Calculated properties

Compound & Symmetry & System & Method & Cell volume per atom [Å³/atom] & lab value \\
\hline
Bi₂Te₃ & R3̄m, No. 166 & +1.5% biaxial strain in the (0001) plane & PBE+D3(BJ) & 33.9 & unstrained Bi2Te3 (R-3m): volume = 33.95 Å³/atom (diffraction) \\
Ni₂Cu₃ & R3̄m, No. 166 & - & SevenNet-l3i5 (machine-learned potential) & 11.4 & - \\
clausthalite (PbSe) & - & -3% uniaxial strain along [111] & WC & 28.1 & unstrained PbSe (Fm-3m): volume = 28.67 Å³/atom (298 K, diffraction) \\
Nb₃Co₃GeSi₂ & P6̄, No. 174 & - & MACE-MPA-0 (machine-learned potential) & 13.8 & - \\
Sn₂HfTiO₆ & Amm2, No. 38 & - & LDA+U & 13.0 & - \\
L12 MnNi₃ & - & - & r2SCAN+rVV10 & 11.1 & volume = 11.60 Å³/atom (diffraction) \\
TaMoCo₄Ni₂ & Amm2, No. 38 & -0.8% biaxial strain in the (010) plane & PET-OMat-S (machine-learned potential) & 11.7 & - \\
lautite (CuAsS) & - & +1.5% biaxial strain in the (001) plane & PBEsol & 19.1 & unstrained CuAsS (Pnma): volume = 19.35 Å³/atom (298 K, diffraction) \\
Ba₂ZrSnO₆ & P4/mmm, No. 123 & at 8 GPa, started as P4/mmm & r2SCAN & 13.8 & - \\
MnFe₂Al & I4/mmm, No. 139 & -0.75% biaxial strain in the (100) plane & SevenNet-l3i5 (machine-learned potential) & 11.4 & - \\
ScB₄As₅ & R3m, No. 160 & - & GFN1-xTB (tight binding) & 13.4 & - \\
CsSnI₂Br perovskite & P4/mmm, No. 123 & +2% uniaxial strain along [100] & PET-OMat-S (machine-learned potential) & 47.6 & - \\
Sn₂CGe & R3m, No. 160 & +1.5% biaxial strain in the (0001) plane & MACE-MPA-0 (machine-learned potential) & 22.6 & - \\
Sb8Se3Te & P3m1 & -2.4% biaxial strain in the (0001) plane & PBE & 29.3 & - \\
MnFeCoGa & F4̄3m, No. 216 & - & PET-OMat-S (machine-learned potential) & 11.5 & - \\
TaGe & P6₃/mmc, No. 194 & - & r2SCAN & 21.8 & - \\